| formula | space group | case | theory | result | lab value |
|---|---|---|---|---|---|
| chalcopyrite magnesium silicon phosphide | - | on the lattice of CdSiP2 | hybrid DFT (HSE06) | calculated band gap 2.21 eV | unstrained MgSiP2 (chalcopyrite, I-42d): band gap = 2.34 eV (UV-vis-NIR transmittance) |
| Mg2ScPd2 | C2/m | -0.8% uniaxial strain along [001] | DFT (PBEsol) | volume 17.2 Å³/atom | - |
| orthorhombic intermetallic Ti<sub>2</sub>Cr | Cmcm, no. 63 | at 2 GPa | DFT (r2SCAN) | lattice constant a 3.056 Å; lattice constant b 12.76 Å; lattice constant c 4.570 Å; density 5.507 g/cm³; mean distance to the nearest neighbour 2.446 Å; shortest distance from Ti to its first shell of neighbours 2.440 Å | - |
| monoclinic intermetallic TaNbV<sub>3</sub> | Cm, no. 8 | at 9 GPa | DFT (PBEsol) | calculated band gap 0.00 eV | - |